First-principles data

## Li2NbSbO6 (space group No. 5)
r2SCAN meta-GGA results
volume: 11.8 Å³ per atom

## BaSbO3 (space group R-3)
HSE06 hybrid DFT results
volume: 15.2 Å³ per atom

## KCdSb (space group P4/nmm)
r2SCAN+rVV10 results
volume: 31.4 Å³ per atom

## LiTlO2 (space group No. 141)
r2SCAN meta-GGA results
volume: 11.9 Å³ per atom

## Cs2GaBrF4 (space group No. 123)
r2SCAN+rVV10 results
volume: 20.7 Å³ per atom

## TiMoSi4 (space group F222)
r2SCAN meta-GGA results
volume: 13.7 Å³ per atom

## BiOAt (space group No. 129)
r2SCAN+rVV10 results
volume: 25.7 Å³ per atom

## Cs4KLiGa2F12 (space group No. 166)
r2SCAN meta-GGA results
volume: 17.6 Å³ per atom

## LiCeON (space group P4/nmm)
r2SCAN+rVV10 results
volume: 15.9 Å³ per atom

## Ba(N3)Br (space group P21/m)
r2SCAN meta-GGA results
volume: 20.8 Å³ per atom

## Pb2HfTiO6 (space group I4mm)
HSE06 hybrid DFT results
volume: 13.4 Å³ per atom

## CsSbO2 (space group No. 15)
HSE06 hybrid DFT results
volume: 24.8 Å³ per atom

## HgTaS2 (space group No. 194)
r2SCAN+rVV10 results
volume: 21.4 Å³ per atom

## ZnAl3HfN5 (space group No. 160)
r2SCAN+rVV10 results
volume: 11.1 Å³ per atom

## Cs3Nb2Cl15 (space group No. 150)
r2SCAN+rVV10 results
volume: 33.5 Å³ per atom

## LiInS2 (space group Pna21)
r2SCAN meta-GGA results
volume: 22.9 Å³ per atom
experiment: volume 22.43 Å³/atom (diffraction)

## K3P4F3 (space group No. 10)
r2SCAN meta-GGA results
volume: 18.2 Å³ per atom

## K2Lu2SnO6 (space group Cmcm)
r2SCAN meta-GGA results
volume: 16.2 Å³ per atom

## Rb(AsF3)(BF4) (space group No. 146)
r2SCAN meta-GGA results
volume: 16.4 Å³ per atom

## Na4ZrTi4O12 (space group No. 147)
r2SCAN meta-GGA results
volume: 11.6 Å³ per atom

## LaPO4 (space group I41/a)
r2SCAN meta-GGA results
volume: 12.4 Å³ per atom
experiment: LaPO4 (P21/c): volume 12.79 Å³/atom (diffraction)

## AgCdAsO4 (space group No. 43)
r2SCAN meta-GGA results
volume: 13.6 Å³ per atom

## KNi2Po2 (space group I4/mmm)
r2SCAN meta-GGA results
volume: 26.0 Å³ per atom

## NaAgCl2 (space group No. 123)
r2SCAN meta-GGA results
volume: 21.6 Å³ per atom